DFT results

formula & space group & case & method & result & measured \\
\hline
Cs$_2$MnTe$_2$ & Ibam, #72 & -3% uniaxial strain parallel to [010] & DFT-PBEsol & largest single-site spin moment (m$_{max}$) 4.070 μB; E$_{strained}$ − E$_{unstrained}$ 3.672 meV atom⁻¹; uniaxial stress (+ tensile, − compressive) -0.888 GPa & - \\
Li$_2$NiAs$_2$O$_7$ & Imma, #74 & - & PBE+U & largest single-site spin moment (m$_{max}$) 1.780 μB & - \\
Ni & I4/mmm, #139 & - & rSCAN & largest single-site spin moment (m$_{max}$) 0.232 μB & Ni (fcc, Fm-3m): ordered moment = 0.6 μB (for Ni, 0 K, neutron diffraction) \\
SrLaFe$_3$O$_7$ & Cmm2, #35 & - & DFT (r2SCAN) & largest single-site spin moment (m$_{max}$) 3.920 μB & - \\
C-type Gd$_2$O$_3$ & - & - & DFT (r2SCAN) & largest single-site spin moment (m$_{max}$) 6.854 μB & - \\
BaSr$_2$Mn$_2$O$_7$ & I4/mmm, #139 & - & PBE+U & largest single-site spin moment (m$_{max}$) 3.280 μB & - \\
Ba2TiVS6 & P-3m1 & -1% biaxial strain in the (0001) plane & DFT (r2SCAN) & largest single-site spin moment (m$_{max}$) 0.602 μB & - \\
EuVSe$_4$ & I4$_1$/amd, #141 & - & DFT-PBEsol & largest single-site spin moment (m$_{max}$) 6.349 μB & - \\
CrCoBr$_4$ & Cmmm, #65 & at 6 gigapascals & hybrid DFT (HSE06) & largest single-site spin moment (m$_{max}$) 3.068 μB & - \\
LiTi$_2$VF$_{11}$ & C2/m, #12 & - & PBE+U & largest single-site spin moment (m$_{max}$) 2.560 μB & - \\
Gd$_2$MnIn$_2$Ga$_6$ & P4/mmm, #123 & - & PBE+U & largest single-site spin moment (m$_{max}$) 6.920 μB & - \\
AgCrS$_2$ & R3m, #160 & -2% (0001) biaxial strain & PBE+U & largest single-site spin moment (m$_{max}$) 3.253 μB; E$_{strained}$ − E$_{unstrained}$ 5.770 meV atom⁻¹; average in-plane stress (tensile positive) -2.417 GPa & unstrained AgCrS2 (R3m): ordered moment = 2.66 μB (for Cr, 1.5 K, neutron powder diffraction) \\
K$_2$MnS$_2$ & Ibam, #72 & lattice parameters set to Rb$_2$MnS$_2$ values & DFT-PBE & largest single-site spin moment (m$_{max}$) 4.100 μB & unstrained K2MnS2 (orthorhombic K2MnS2 type, Ibam): ordered moment = 2.279 μB (single crystal, for Mn, 4 K, single-crystal neutron diffraction) \\
LiFeSiO$_4$ & Pnma, #62 & - & DFT (r2SCAN) & largest single-site spin moment (m$_{max}$) 4.150 μB & - \\
SrCr$_2$Co$_6$P$_5$ & Pmmn, #59 & - & DFT-PBE & largest single-site spin moment (m$_{max}$) 1.220 μB & - \\
Fe$_2$SbO$_5$ & I4$_1$/amd, #141 & - & DFT-PBEsol & largest single-site spin moment (m$_{max}$) 3.689 μB & - \\